DFT results

PdTe [P4/nmm] by r²SCAN -> volume 23 Å³ per atom [expt.: PdTe (P63/mmc): volume = 21.17 Å³/atom (diffraction)]
zircon-type NbBO4, temperature: 300 by r²SCAN -> share of the heat-carrying phonons' scattering that is by four-phonon collisions at 300 K by the Boltzmann equation in r2SCAN 2 %, free path beyond which half of the heat is carried at 300 K by the Boltzmann equation in r2SCAN 108.9 nm